DFT results

Task: estimate the revPBE result for Si5Ge3 (space group P-43m).
Answer: transverse elastic wave velocity in the polycrystal 4.089 km/s and Debye temperature derived from elastic moduli 479.6 K

Q: What does PET-OMat-S (machine-learned potential) give for the (11-20) surface of Cd2HgS2Se (space group P3m1) (8.5 Å film)?
A: The specific surface energy is 0.24 J m-2.

Task: estimate the r2SCAN meta-GGA result for ordered Si2.5Ge0.5SnC (space group Imm2) (remark: doubtful: it includes the strain energy of another functional's geometry).
Answer: excess enthalpy over a mechanical mixture of Imm2 Si5Ge3Sn2 and Imm2 Si5C3Sn2 -40.49 meV atom⁻¹

Q: What does DFT (PBE) give for Al3GaH12 (space group R-3m)?
A: The bulk modulus is 33 GPa.

Task: estimate the DFT (PBEsol) result for a neutral Ge vacancy defect in Ti5Ge3 (space group P63/mcm) (Ge-rich environment, 32 atoms per supercell).
Answer: defect formation energy 4.16 eV

Task: estimate the DFT (PBEsol) result for a (100)-oriented Au3In surface (space group Pmmn) (4.7 Å slab).
Answer: work function φ 4.74 eV

Task: estimate the r2SCAN meta-GGA result for a (11-20)-oriented wurtzite AgBr surface (8.7 Å slab).
Answer: computed Eg (direct) 2.090 eV
Measurements on bulk AgBr (phase not stated) find a smallest direct gap of 4.44 eV (4.2 K, exciton peak plus binding energy, optical absorption).

Task: estimate the DFT (PBE) result for P substituting for O (2-fold site) in PbTiO3 (space group Cmm2) (under -2.4% of biaxial strain in the (110) plane, 1 in 24).
Answer: cell length a 5.298 Å, lattice constant b 5.639 Å, lattice parameter c 4.637 Å, average distance from the impurity site to the 2 nearest atoms 2.374 Å and change in average atomic volume 2.504 %

Task: estimate the MACE-MPA-0 (machine-learned potential) result for CrTiZrN3 (space group Imm2) (remark: without LO-TO splitting).
Answer: ω_max(Γ) 497 1/cm

Q: What does GFN1-xTB (tight binding) give for a neutral C vacancy defect (site 2 of 6) in SnSi5C6 (space group P3m1) (supercell of 48 atoms)?
A: The computed gap between the highest occupied and lowest unoccupied levels is 0.000 eV.

Task: estimate the r2SCAN meta-GGA result for Rh (space group Fm-3m).
Answer: cell volume per atom 13.8 Å³ per atom
In experiments on it, the volume is 13.75 Å³/atom (diffraction).

Q: What does r2SCAN meta-GGA give for a (001)-oriented PdSi surface (space group P213) (9.7 Å slab) (remark: doubtful: it includes the strain energy of another functional's geometry)?
A: The specific surface energy is 0.55 J m-2.

Task: estimate the CHGNet 0.3.0 (machine-learned potential) result for wurtzite ZnSe.
Answer: cell volume per atom 23.7 Å³ per atom
Experimentally, ZnSe (P63mc) has a volume of 22.39 Å³/atom (diffraction).

Q: What does HSE06@PBE give for Ag on the Si site (site 1 of 2) in ordered Ge0.25Si0.75O2 (space group Cmmm) (1 out of 12)?
A: The computed maximum bandgap in the neighbourhood of the Fermi energy is 3.156 eV, the computed gap between the highest occupied and lowest unoccupied levels is 1.686 eV, the cell spin magnetic moment is 1 μ_B and the largest local magnetic moment (spin contribution) is 0.397 μ_B.

Task: estimate the DFT (PBEsol) result for Be2ZnF6 (space group C222) (remark: doubtful: the cell and its end members may not have kept one structure).
Answer: excess enthalpy over a mechanical mixture of P6222 BeF2 and P6222 ZnF2 -0.331 meV atom⁻¹

Q: What does PBE+D3(BJ) give for P on the S site in ordered In0.5Ga0.5S0.25Se0.75 (space group P3m1) (1 out of 4)?
A: The computed maximum bandgap in the neighbourhood of the Fermi energy is 0.206 eV and the computed gap between the highest occupied and lowest unoccupied levels is 0.000 eV.